First-principles data

Compound  Symmetry  System  Method  Result  experimental value
beta-Bi2Mo2O9  -  -  PBE0  theoretical band gap 4.71 eV  optical gap = 2.7 eV (direct transition assumed, diffuse reflectance Tauc plot)
post-perovskite calcium iridate  -  -  revPBE  K_0 148 GPa  bulk modulus = 181 GPa (single crystal, single-crystal compression to 8 GPa)
titanium oxybromide (TiOBr)  #59  -  DFT (PBEsol)  spin magnetic moment μ_S on the titanium atom 0.00 Bohr magnetons  -
CuSCN  Pbca  on the r2SCAN structure  PBE0  theoretical band gap 4.39 eV  CuSCN (phase not stated): band gap = 3.4 eV (p-type)